Computed values

rev-vdW-DF2 run on Cs2ZrBr5I in I4mm, +1.6% biaxial strain in the (100) plane finished: volume per atom = 38 Å3/atom
r2SCAN run on HfPbGe2O8 in Pmmm, #47 finished: volume per atom = 11 Å3/atom
HSE06 run on Cd2SnSiAs4 in I-42m, #121 finished: volume per atom = 26 Å3/atom
PBEsol run on strontium gold silicide (SrAuSi) in I-4m2, #119 finished: volume per atom = 24 Å3/atom
PBEsol run on Ra2HgSeO6 in Fm-3m, #225 finished: volume per atom = 15 Å3/atom
SCAN run on sodium lutetium oxide (NaLuO2) in P6_3/mmc, #194, 4 GPa finished: volume per atom = 13 Å3/atom
r2SCAN run on tantalum niobium vanadium carbide (TaNb3V2C3) in P3m1, #156 finished: volume per atom = 13 Å3/atom
r2SCAN run on intermetallic Co4Ni2AlIn5 in I4/mmm, #139 (remark: doubtful: the cells may be in different spin or electronic states, so their differences needn't come from the stated change) finished: volume per atom = 14 Å3/atom
r2SCAN run on intermetallic Ti3Rh in Cmcm, #63 finished: volume per atom = 16 Å3/atom
r2SCAN run on intermetallic SnCu in Cmcm, #63 finished: volume per atom = 18 Å3/atom; vs experimental value: SnCu (P63/mmc): volume 19.33 Å³/atom (diffraction)
MACE-MPA-0 (machine-learned potential) run on intermetallic Zr4TiZn in P4/mmm, #123 (remark: doubtful: it relaxed to a cell whose proportions differ from the given one's by over 8%) finished: volume per atom = 21 Å3/atom
HSE06 run on intermetallic TaNbPd in P4/nmm, #129 finished: volume per atom = 17 Å3/atom
PBEsol run on NbMo2 in Cmmm finished: volume per atom = 16 Å3/atom
HSE06+D3(BJ) run on Hf6TeSe3 in Amm2, #38, under biaxial strain of +1.5% in the (001) plane finished: volume per atom = 21 Å3/atom
PET-MAD-S 1.6 (machine-learned potential) run on wurtzite AlAs in P63mc, -1.2% uniaxial strain along [0001] finished: volume per atom = 23 Å3/atom; vs experimental value: unstrained AlAs (F-43m): volume 22.67 Å³/atom (diffraction)
PBEsol run on intermetallic BaZnSn in Cmcm, #63 finished: volume per atom = 30 Å3/atom; vs experimental value: BaZnSn (P63/mmc): volume 31.37 Å³/atom (diffraction)
HSE06 run on LiMgCuSn in F-43m finished: volume per atom = 17 Å3/atom
r2SCAN run on beryllium magnesium telluride (BeMg3Te4) in Cm, #8, uniaxial [010] strain of -1% finished: volume per atom = 31 Å3/atom
HSE06 run on MgIn2GeO6 in R-3, #148 finished: volume per atom = 11 Å3/atom
r2SCAN+SOC run on intermetallic Ir2AgAuSn8 in I4/mmm, #139 finished: volume per atom = 23 Å3/atom
SevenNet-l3i5 (machine-learned potential) run on intermetallic Fe6SnPb5 in Imm2, #44 finished: volume per atom = 20 Å3/atom
WC run on intermetallic SrCu2Al9 in P6/mmm, #191 finished: volume per atom = 18 Å3/atom
rVV10 run on TiPt2Se4Te2 in P-3m1, #164 finished: volume per atom = 24 Å3/atom
r2SCAN run on lanthanum scandium oxide (LaSc3O6) in R-3, #148 finished: volume per atom = 14 Å3/atom